Computed values

tetragonal intermetallic RuIrCuAl (space group #99) was studied in PBEsol, where its ρ$_{0λ}$ averaged over transport directions equals 9.513 10⁻¹⁶ Ω m², its resistivity–mean free path product in the basal plane equals 7.458 10⁻¹⁶ Ω m², its ρ$_0$ × λ (∥ c) equals 21.20 10⁻¹⁶ Ω m², its Poisson's ratio (Voigt–Reuss–Hill average) equals 0.311, its polycrystalline longitudinal sound velocity equals 5.467 km s⁻¹ and its transverse elastic wave velocity in the polycrystal equals 2.861 km s⁻¹.

Within PBEsol, trigonal tungsten vanadium carbide (WVC$_2$) (space group #164) is found to have a ρ$_{0λ}$ averaged over transport directions of 7.845 10⁻¹⁶ Ω m², a resistivity–mean free path product in the basal plane of 7.965 10⁻¹⁶ Ω m², a ρ$_0$ × λ (∥ c) of 7.615 10⁻¹⁶ Ω m², a Poisson's ratio (Voigt–Reuss–Hill average) of 0.235, a polycrystalline longitudinal sound velocity of 7.643 km s⁻¹ and a transverse elastic wave velocity in the polycrystal of 4.496 km s⁻¹.

hexagonal strontium cadmium silicide (SrCdSi) (space group #187) was studied in PBEsol, where its ρ$_{0λ}$ averaged over transport directions equals 26.23 10⁻¹⁶ Ω m², its resistivity–mean free path product in the basal plane equals 24.24 10⁻¹⁶ Ω m², its ρ$_0$ × λ (∥ c) equals 31.35 10⁻¹⁶ Ω m², its Poisson's ratio (Voigt–Reuss–Hill average) equals 0.239, its polycrystalline longitudinal sound velocity equals 4.265 km s⁻¹ and its transverse elastic wave velocity in the polycrystal equals 2.496 km s⁻¹.

Within PBEsol, rhombohedral Al$_2$PAs (space group #166) is found to have a ρ$_{0λ}$ averaged over transport directions of 14.05 10⁻¹⁶ Ω m², a resistivity–mean free path product in the basal plane of 13.13 10⁻¹⁶ Ω m², a ρ$_0$ × λ (∥ c) of 16.35 10⁻¹⁶ Ω m², a Poisson's ratio (Voigt–Reuss–Hill average) of 0.287, a polycrystalline longitudinal sound velocity of 6.466 km s⁻¹ and a transverse elastic wave velocity in the polycrystal of 3.537 km s⁻¹.

trigonal hafnium niobium nitride (HfNbN) (space group #156) was studied in r²SCAN, where its ρ$_{0λ}$ averaged over transport directions equals 29.90 10⁻¹⁶ Ω m², its resistivity–mean free path product in the basal plane equals 32.60 10⁻¹⁶ Ω m², its ρ$_0$ × λ (∥ c) equals 25.64 10⁻¹⁶ Ω m², its Poisson's ratio (Voigt–Reuss–Hill average) equals 0.270, its polycrystalline longitudinal sound velocity equals 5.964 km s⁻¹ and its transverse elastic wave velocity in the polycrystal equals 3.348 km s⁻¹.

Within PBEsol, trigonal niobium molybdenum nitride (NbMoN) (space group #156) is found to have a ρ$_{0λ}$ averaged over transport directions of 7.001 10⁻¹⁶ Ω m², a resistivity–mean free path product in the basal plane of 7.460 10⁻¹⁶ Ω m², a ρ$_0$ × λ (∥ c) of 6.233 10⁻¹⁶ Ω m², a Poisson's ratio (Voigt–Reuss–Hill average) of 0.330, a polycrystalline longitudinal sound velocity of 6.601 km s⁻¹ and a transverse elastic wave velocity in the polycrystal of 3.325 km s⁻¹.

Within r²SCAN, NiAs-type ScTe is found to have a ρ$_{0λ}$ averaged over transport directions of 19.77 10⁻¹⁶ Ω m², a resistivity–mean free path product in the basal plane of 27.37 10⁻¹⁶ Ω m², a ρ$_0$ × λ (∥ c) of 12.72 10⁻¹⁶ Ω m², a Poisson's ratio (Voigt–Reuss–Hill average) of 0.265, a polycrystalline longitudinal sound velocity of 4.584 km s⁻¹ and a transverse elastic wave velocity in the polycrystal of 2.594 km s⁻¹.

Within PBEsol, tetragonal intermetallic NbRuPtIr (space group #99) is found to have a ρ$_{0λ}$ averaged over transport directions of 9.404 10⁻¹⁶ Ω m², a resistivity–mean free path product in the basal plane of 7.299 10⁻¹⁶ Ω m², a ρ$_0$ × λ (∥ c) of 22.22 10⁻¹⁶ Ω m², a Poisson's ratio (Voigt–Reuss–Hill average) of 0.317, a polycrystalline longitudinal sound velocity of 5.240 km s⁻¹ and a transverse elastic wave velocity in the polycrystal of 2.711 km s⁻¹.

Within r²SCAN, tetragonal intermetallic TiMo$_2$ (space group #139) is found to have a ρ$_{0λ}$ averaged over transport directions of 7.767 10⁻¹⁶ Ω m², a resistivity–mean free path product in the basal plane of 6.278 10⁻¹⁶ Ω m², a ρ$_0$ × λ (∥ c) of 14.78 10⁻¹⁶ Ω m², a Poisson's ratio (Voigt–Reuss–Hill average) of 0.305, a polycrystalline longitudinal sound velocity of 6.195 km s⁻¹ and a transverse elastic wave velocity in the polycrystal of 3.284 km s⁻¹.

In the lab, Mg (P63/mmc) shows a Poisson's ratio of 0.29 (polycrystal, 295 K), a longitudinal speed of sound of 5790 m/s (ultrasonic) and a transverse speed of sound of 3.1 km/s (293 K). Within PBEsol, hcp Mg (space group #194) is found to have a ρ$_{0λ}$ averaged over transport directions of 9.492 10⁻¹⁶ Ω m², a resistivity–mean free path product in the basal plane of 9.809 10⁻¹⁶ Ω m², a ρ$_0$ × λ (∥ c) of 8.917 10⁻¹⁶ Ω m², a Poisson's ratio (Voigt–Reuss–Hill average) of 0.275, a polycrystalline longitudinal sound velocity of 5.970 km s⁻¹ and a transverse elastic wave velocity in the polycrystal of 3.324 km s⁻¹.

tetragonal NbHfCN (space group #123) was studied in r²SCAN, where its ρ$_{0λ}$ averaged over transport directions equals 7.505 10⁻¹⁶ Ω m², its resistivity–mean free path product in the basal plane equals 7.633 10⁻¹⁶ Ω m², its ρ$_0$ × λ (∥ c) equals 7.262 10⁻¹⁶ Ω m², its Poisson's ratio (Voigt–Reuss–Hill average) equals 0.235, its polycrystalline longitudinal sound velocity equals 7.095 km s⁻¹ and its transverse elastic wave velocity in the polycrystal equals 4.178 km s⁻¹.

Within PBEsol, TiTaB2 (space group P4/mmm) is found to have a ρ$_{0λ}$ averaged over transport directions of 9.046 10⁻¹⁶ Ω m², a resistivity–mean free path product in the basal plane of 9.068 10⁻¹⁶ Ω m², a ρ$_0$ × λ (∥ c) of 9.004 10⁻¹⁶ Ω m², a Poisson's ratio (Voigt–Reuss–Hill average) of 0.249, a polycrystalline longitudinal sound velocity of 6.749 km s⁻¹ and a transverse elastic wave velocity in the polycrystal of 3.902 km s⁻¹.

tetragonal intermetallic TiCuAl$_2$ (space group #123) was studied in PBEsol, where its ρ$_{0λ}$ averaged over transport directions equals 10.80 10⁻¹⁶ Ω m², its resistivity–mean free path product in the basal plane equals 9.632 10⁻¹⁶ Ω m², its ρ$_0$ × λ (∥ c) equals 14.27 10⁻¹⁶ Ω m², its Poisson's ratio (Voigt–Reuss–Hill average) equals 0.259, its polycrystalline longitudinal sound velocity equals 6.825 km s⁻¹ and its transverse elastic wave velocity in the polycrystal equals 3.890 km s⁻¹.

cubic intermetallic WNbMo$_2$ (space group #225) was studied in r²SCAN, where its ρ$_{0λ}$ averaged over transport directions equals 7.418 10⁻¹⁶ Ω m², its Poisson's ratio (Voigt–Reuss–Hill average) equals 0.308, its polycrystalline longitudinal sound velocity equals 5.861 km s⁻¹, its transverse elastic wave velocity in the polycrystal equals 3.087 km s⁻¹ and its Debye temperature derived from elastic moduli equals 406.4 K.

HfZrCN (space group P4/mmm) was studied in PBEsol, where its ρ$_{0λ}$ averaged over transport directions equals 11.27 10⁻¹⁶ Ω m², its resistivity–mean free path product in the basal plane equals 11.73 10⁻¹⁶ Ω m², its ρ$_0$ × λ (∥ c) equals 10.44 10⁻¹⁶ Ω m², its Poisson's ratio (Voigt–Reuss–Hill average) equals 0.204, its polycrystalline longitudinal sound velocity equals 7.124 km s⁻¹ and its transverse elastic wave velocity in the polycrystal equals 4.343 km s⁻¹.

Within PBEsol, tetragonal titanium tungsten germanide (TiWGe$_2$) (space group #99) is found to have a ρ$_{0λ}$ averaged over transport directions of 11.67 10⁻¹⁶ Ω m², a resistivity–mean free path product in the basal plane of 9.170 10⁻¹⁶ Ω m², a Poisson's ratio (Voigt–Reuss–Hill average) of 0.270, a polycrystalline longitudinal sound velocity of 5.387 km s⁻¹, a transverse elastic wave velocity in the polycrystal of 3.025 km s⁻¹ and a Debye temperature derived from elastic moduli of 404.1 K.

Within r²SCAN, W2GeSi (space group P-6m2) is found to have a ρ$_{0λ}$ averaged over transport directions of 19.50 10⁻¹⁶ Ω m², a resistivity–mean free path product in the basal plane of 24.92 10⁻¹⁶ Ω m², a ρ$_0$ × λ (∥ c) of 13.59 10⁻¹⁶ Ω m², a Poisson's ratio (Voigt–Reuss–Hill average) of 0.274, a polycrystalline longitudinal sound velocity of 5.457 km s⁻¹ and a transverse elastic wave velocity in the polycrystal of 3.046 km s⁻¹.

tetragonal intermetallic Ta$_2$RuCu (space group #139) was studied in r²SCAN, where its ρ$_{0λ}$ averaged over transport directions equals 8.429 10⁻¹⁶ Ω m², its resistivity–mean free path product in the basal plane equals 8.396 10⁻¹⁶ Ω m², its ρ$_0$ × λ (∥ c) equals 8.495 10⁻¹⁶ Ω m² and its Poisson's ratio (Voigt–Reuss–Hill average) equals 0.382.

Within PBEsol, epsilon-TiH$_2$ (space group #139) is found to have a ρ$_{0λ}$ averaged over transport directions of 14.88 10⁻¹⁶ Ω m², a resistivity–mean free path product in the basal plane of 15.70 10⁻¹⁶ Ω m², a ρ$_0$ × λ (∥ c) of 13.46 10⁻¹⁶ Ω m², a Poisson's ratio (Voigt–Reuss–Hill average) of 0.420, a polycrystalline longitudinal sound velocity of 6.837 km s⁻¹ and a transverse elastic wave velocity in the polycrystal of 2.544 km s⁻¹.

HfNbC2 (space group P4/mmm) (1 + 1 superlattice) was studied in r²SCAN, where its ρ$_{0λ}$ averaged over transport directions equals 10.12 10⁻¹⁶ Ω m², its resistivity–mean free path product in the basal plane equals 10.84 10⁻¹⁶ Ω m², its ρ$_0$ × λ (∥ c) equals 8.935 10⁻¹⁶ Ω m², its Poisson's ratio (Voigt–Reuss–Hill average) equals 0.198, its polycrystalline longitudinal sound velocity equals 7.338 km s⁻¹ and its transverse elastic wave velocity in the polycrystal equals 4.504 km s⁻¹.

trigonal intermetallic TiNb$_2$ (space group #164) (in the unit cell of TiW$_2$) was studied in PBEsol, where its ρ$_{0λ}$ averaged over transport directions equals 6.611 10⁻¹⁶ Ω m², its resistivity–mean free path product in the basal plane equals 7.448 10⁻¹⁶ Ω m², its ρ$_0$ × λ (∥ c) equals 5.398 10⁻¹⁶ Ω m², its Poisson's ratio (Voigt–Reuss–Hill average) equals 0.403, its polycrystalline longitudinal sound velocity equals 5.802 km s⁻¹ and its transverse elastic wave velocity in the polycrystal equals 2.336 km s⁻¹.

Within PBEsol, hexagonal yttrium carbide (YC$_2$) (space group #191) is found to have a ρ$_{0λ}$ averaged over transport directions of 6.354 10⁻¹⁶ Ω m², a resistivity–mean free path product in the basal plane of 5.775 10⁻¹⁶ Ω m², a ρ$_0$ × λ (∥ c) of 7.946 10⁻¹⁶ Ω m², a Poisson's ratio (Voigt–Reuss–Hill average) of 0.273, a polycrystalline longitudinal sound velocity of 7.497 km s⁻¹ and a transverse elastic wave velocity in the polycrystal of 4.190 km s⁻¹.

tetragonal WGeSi (space group #107) was studied in PBEsol, where its ρ$_{0λ}$ averaged over transport directions equals 43.08 10⁻¹⁶ Ω m², its resistivity–mean free path product in the basal plane equals 48.89 10⁻¹⁶ Ω m², its ρ$_0$ × λ (∥ c) equals 34.81 10⁻¹⁶ Ω m², its Poisson's ratio (Voigt–Reuss–Hill average) equals 0.186, its polycrystalline longitudinal sound velocity equals 6.238 km s⁻¹ and its transverse elastic wave velocity in the polycrystal equals 3.874 km s⁻¹.

Within PBEsol, hexagonal vanadium zirconium carbide (VZrC$_2$) (space group #187) is found to have a ρ$_{0λ}$ averaged over transport directions of 17.65 10⁻¹⁶ Ω m², a resistivity–mean free path product in the basal plane of 28.37 10⁻¹⁶ Ω m², a ρ$_0$ × λ (∥ c) of 10.05 10⁻¹⁶ Ω m² and a Poisson's ratio (Voigt–Reuss–Hill average) of 0.340.

trigonal tantalum vanadium nitride (TaVN) (space group #156) was studied in PBEsol, where its ρ$_{0λ}$ averaged over transport directions equals 10.15 10⁻¹⁶ Ω m², its resistivity–mean free path product in the basal plane equals 10.55 10⁻¹⁶ Ω m², its ρ$_0$ × λ (∥ c) equals 9.428 10⁻¹⁶ Ω m², its Poisson's ratio (Voigt–Reuss–Hill average) equals 0.277, its polycrystalline longitudinal sound velocity equals 6.262 km s⁻¹ and its transverse elastic wave velocity in the polycrystal equals 3.477 km s⁻¹.

trigonal titanium tantalum nitride (TiTaN) (space group #156) was studied in PBEsol, where its ρ$_{0λ}$ averaged over transport directions equals 22.64 10⁻¹⁶ Ω m², its resistivity–mean free path product in the basal plane equals 25.15 10⁻¹⁶ Ω m², its ρ$_0$ × λ (∥ c) equals 18.88 10⁻¹⁶ Ω m², its Poisson's ratio (Voigt–Reuss–Hill average) equals 0.275, its polycrystalline longitudinal sound velocity equals 6.286 km s⁻¹ and its transverse elastic wave velocity in the polycrystal equals 3.502 km s⁻¹.

Within PBEsol, tetragonal intermetallic Ti$_2$RuMo (space group #123) is found to have a ρ$_{0λ}$ averaged over transport directions of 6.768 10⁻¹⁶ Ω m², a resistivity–mean free path product in the basal plane of 6.221 10⁻¹⁶ Ω m², a ρ$_0$ × λ (∥ c) of 8.213 10⁻¹⁶ Ω m², a Poisson's ratio (Voigt–Reuss–Hill average) of 0.326, a polycrystalline longitudinal sound velocity of 6.204 km s⁻¹ and a transverse elastic wave velocity in the polycrystal of 3.153 km s⁻¹.

rhombohedral intermetallic AuAlGa (space group #166) (2/2 superlattice) was studied in r²SCAN, where its ρ$_{0λ}$ averaged over transport directions equals 10.11 10⁻¹⁶ Ω m², its resistivity–mean free path product in the basal plane equals 10.13 10⁻¹⁶ Ω m², its ρ$_0$ × λ (∥ c) equals 10.09 10⁻¹⁶ Ω m², its Poisson's ratio (Voigt–Reuss–Hill average) equals 0.361, its polycrystalline longitudinal sound velocity equals 4.144 km s⁻¹ and its transverse elastic wave velocity in the polycrystal equals 1.931 km s⁻¹.

Within PBEsol, tetragonal intermetallic TaNbRu$_2$ (space group #123) is found to have a ρ$_{0λ}$ averaged over transport directions of 7.551 10⁻¹⁶ Ω m², a resistivity–mean free path product in the basal plane of 7.788 10⁻¹⁶ Ω m², a ρ$_0$ × λ (∥ c) of 7.118 10⁻¹⁶ Ω m², a Poisson's ratio (Voigt–Reuss–Hill average) of 0.345, a polycrystalline longitudinal sound velocity of 5.418 km s⁻¹ and a transverse elastic wave velocity in the polycrystal of 2.638 km s⁻¹.

tetragonal intermetallic TiW$_2$Al (space group #123) was studied in PBEsol, where its ρ$_{0λ}$ averaged over transport directions equals 9.886 10⁻¹⁶ Ω m², its resistivity–mean free path product in the basal plane equals 17.21 10⁻¹⁶ Ω m², its ρ$_0$ × λ (∥ c) equals 5.341 10⁻¹⁶ Ω m², its Poisson's ratio (Voigt–Reuss–Hill average) equals 0.305, its polycrystalline longitudinal sound velocity equals 5.071 km s⁻¹ and its transverse elastic wave velocity in the polycrystal equals 2.686 km s⁻¹.

Nb2CSi (space group P-6m2) was studied in PBEsol, where its ρ$_{0λ}$ averaged over transport directions equals 18.23 10⁻¹⁶ Ω m², its resistivity–mean free path product in the basal plane equals 15.32 10⁻¹⁶ Ω m², its ρ$_0$ × λ (∥ c) equals 29.41 10⁻¹⁶ Ω m², its Poisson's ratio (Voigt–Reuss–Hill average) equals 0.339, its polycrystalline longitudinal sound velocity equals 6.823 km s⁻¹ and its transverse elastic wave velocity in the polycrystal equals 3.365 km s⁻¹.

TiRhAl2 (space group P4/mmm) was studied in PBEsol, where its ρ$_{0λ}$ averaged over transport directions equals 9.868 10⁻¹⁶ Ω m², its resistivity–mean free path product in the basal plane equals 8.576 10⁻¹⁶ Ω m², its ρ$_0$ × λ (∥ c) equals 14.13 10⁻¹⁶ Ω m², its Poisson's ratio (Voigt–Reuss–Hill average) equals 0.309, its polycrystalline longitudinal sound velocity equals 6.524 km s⁻¹ and its transverse elastic wave velocity in the polycrystal equals 3.431 km s⁻¹.